DFT results

formula  symmetry  case  functional  remark  result  expt.
ZrC  R3m  -  MACE-MPA-0 (machine-learned potential)  -  cell volume per atom 16.0 A^3/atom  ZrC (Fm-3m): volume = 12.98 Å³/atom (298 K, diffraction)
triclinic ZnAl2P2I2  P1  -  WC  -  hole conductivity effective mass (directional harmonic mean) 0.666 m₀  -
hexagonal NbWS2Se2  P-6m2  (0001) in-plane biaxial strain of -1%  GFN1-xTB (tight binding)  -  cell volume per atom 17.0 A^3/atom  -
In3GaSe3S  P3m1  -  HSE06@PBE  -  computed energy gap 1.11 eV  -
orthorhombic ZnVCrO4  Imma  -  PET-OMat-S (machine-learned potential)  without LO-TO splitting  highest-frequency Γ mode without LO–TO splitting 636 cm⁻¹  -
La2TiO5  Pnma  +2% biaxial strain in the (010) plane  r²SCAN  -  cell volume per atom 15.8 A^3/atom  unstrained La2TiO5 (Pnma): volume = 15.32 Å³/atom (diffraction)
rhombohedral HfWCSi  R3m  (0001) in-plane biaxial strain of -3%  GGA-PBEsol  -  density of states within about 0.2 eV of the Fermi energy 0.613 states/eV per atom; average Fermi velocity 4.156 10⁵ m/s; E_strain 18.10 meV atom⁻¹; average in-plane stress (tensile positive) -6.757 GPa  -
orthorhombic ordered Cd0.5Zn0.5F2  Cmmm  -  GGA-PBEsol  -  computed lowest direct band-gap energy E_dir 2.849 eV  -
P  -  free-standing 2D crystal, -0.8% in-plane biaxial strain  revPBE  -  computed lowest direct band-gap energy E_dir 0.942 eV  -
ordered W0.5Mo0.5S2  -  free-standing 2D crystal, +4% in-plane biaxial strain  GGA-PBEsol  without LO-TO splitting  highest-frequency Γ mode without LO–TO splitting 439 cm⁻¹  -
orthorhombic NbMnB2  Amm2  alternating spin-up and spin-down (001) planes  GGA-PBE  -  density of states within about 0.4 eV of the Fermi energy 0.549 states/eV per atom; largest local spin magnetic moment μ_spin 1.980 Bohr magnetons; energy referenced to the solution from a ferromagnetic initial guess 17.71 meV per Mn atom  -
monoclinic ordered Sn0.25Ge0.75O  Pm  -  rev-vdW-DF2  -  formation enthalpy -1.30 eV atom⁻¹  -